compound & space group & case & functional & result & experiment \\
\hline
LuIn3 & Pm-3m & - & r²SCAN & mean net atomic charge of Lu from Bader analysis 1.41 e; mean net atomic charge of In from Bader analysis -0.47 e & - \\
Mg₃MnAu₄ intermetallic & P4/mmm & - & r²SCAN & mean net atomic charge of Mg from Bader analysis 1.62 e; mean net atomic charge of Mn from Bader analysis 0.97 e; mean net atomic charge of Au from Bader analysis -1.46 e & - \\
Cr₅B₂P & I4/mcm & - & r²SCAN & mean net atomic charge of Cr from Bader analysis 0.72 e; mean net atomic charge of B from Bader analysis -1.09 e; mean net atomic charge of P from Bader analysis -1.44 e & - \\
indium chromium fluoride (InCrF₃) & C2/m & - & r²SCAN+U+rVV10 & band gap pressure coefficient -137 meV/GPa; theoretical bandgap volume deformation potential α_V 3.50 eV; normalized volume derivative of the magnetic moment, (V/M)(dM/dV) 0.04; bulk modulus of elasticity 25.6 GPa & - \\
LaY₂Au₃ intermetallic & P4/mmm & - & r²SCAN & Fermi-level DOS including spin-orbit effects 0.61 per eV per atom & - \\
Mg₃In₄Bi intermetallic & C2/m & - & r²SCAN & density of electronic states at ε_F 0.43 per eV per atom & - \\
LaMg₈Pd₄ intermetallic & I4/mmm & - & r²SCAN & bandwidth of hyperbolic dispersion 0.00 eV; average imaginary part of the interband relative permittivity (800–2500 nm) 56 & - \\
Ta4C2AsP & P-6m2 & - & r²SCAN & σ_abs/V for a small spherical nanoparticle in water at λ = 400–700 nm 14 μm²/μm³; σ_abs/V for a small spherical nanoparticle in water at λ = 700–1350 nm 5.2 μm²/μm³ & - \\
MgW₄Ir₅ intermetallic & P4/mmm & - & r²SCAN & elastic constant C11 618 GPa; elastic constant C12 89.5 GPa; elastic constant C13 191 GPa; elastic constant C33 409 GPa; elastic constant C44 198 GPa; elastic constant C66 104 GPa & - \\
magnesium iridium boride (MgIrB) & P6₂22 & - & r²SCAN & PDOS(E_F) of iridium 5d orbitals per eV per atom of Ir 0.29; PDOS(E_F) of boron 2p orbitals per eV per atom of B 0.26 & - \\
Ag3SnF7 & Cm & - & HSE & theoretical bandgap 2.88 eV & - \\
silver lead tin bromide (Ag₂PbSnBr₆) & R-3 & - & r²SCAN+rVV10 shifted to the HSE06 gap & index of refraction at 589 nm for light polarized perpendicular to the c-axis 2.46; n (E ∥ c, λ = 589 nm) 2.51 & - \\
YPd₃ intermetallic & P6₃/mmc & - & r²SCAN & formation energy from the elements -0.86 eV atom⁻¹ & YPd3 (Pm-3m): formation enthalpy -0.8188 eV/atom (direct synthesis calorimetry) \\
strontium yttrium neptunium oxide (SrYNpO₆) & P-31c & Mössbauer hyperfine parameters of 237Np & r²SCAN & isomeric shift of Np referred to NpAl₂ -82 mm/s; neptunium nuclear quadrupole coupling e²Qq 59.70 mm/s; main component V_zz of the EFG tensor at Np 30.5 ×10²¹ V/m²; EFG asymmetry (Np) 0.00 & - \\
indium bismuth telluride (In₄BiTe₂) & I4₁/amd & - & r²SCAN+rVV10 & shortest In–Te bond length 3.09 Å; shortest In–Bi bond length 3.11 Å & - \\
Ca₂C₂At & C2/c & - & r²SCAN & main component V_zz of the EFG tensor at Ca -2.88 ×10²¹ V/m²; EFG asymmetry (Ca) 0.29; magnitude of e²qQ/h at the Ca site 2.84 MHz; highest ν_NQR(Ca) 0.603 MHz; main component V_zz of the EFG tensor at C -5.92 ×10²¹ V/m²; EFG asymmetry (C) 0.18 & - \\
YAuIn intermetallic & P-62m & - & r²SCAN & PDOS(E_F) of yttrium 4d orbitals per eV per atom of Y 0.51; PDOS(E_F) of gold 5d orbitals per eV per atom of Au 0.053; PDOS(E_F) of indium 5s orbitals per eV per atom of In 0.023; PDOS(E_F) of indium 5p orbitals per eV per atom of In 0.27 & - \\
CoIr₃ intermetallic & Pmmn & - & HSE & theoretical bandgap 0.00 eV & - \\
Y6AsP2Se3 & C2/m & - & r²SCAN & λ_dip (reflectance) 650 nm; R at the reflectance dip 8 % & - \\
Ta₃SeBr₄Cl₃ & P3m1 & - & r²SCAN+rVV10 & average volume per atom 24.5 Å^3/atom & - \\
barium indium rhodium oxide (Ba₃InRhO₆) & R-3c & - & r²SCAN & band gap pressure coefficient 41.7 meV/GPa; theoretical bandgap volume deformation potential α_V -4.65 eV; theoretical direct band gap deformation potential ∂E_g,dir/∂ln V -4.98 eV; bulk modulus of elasticity 111 GPa & - \\
C₁₂H₈Ag₂FeN₈ & C2/c & - & r²SCAN+rVV10 & compression modulus 30 GPa & - \\
Cs5PtAu2 & Pbam & - & r²SCAN & formation energy from the elements -0.21 eV atom⁻¹ & - \\
cesium iron fluoride (Cs₂FeF₅) & P4/mmm & - & r²SCAN+U & average volume per atom 21.9 Å^3/atom & - \\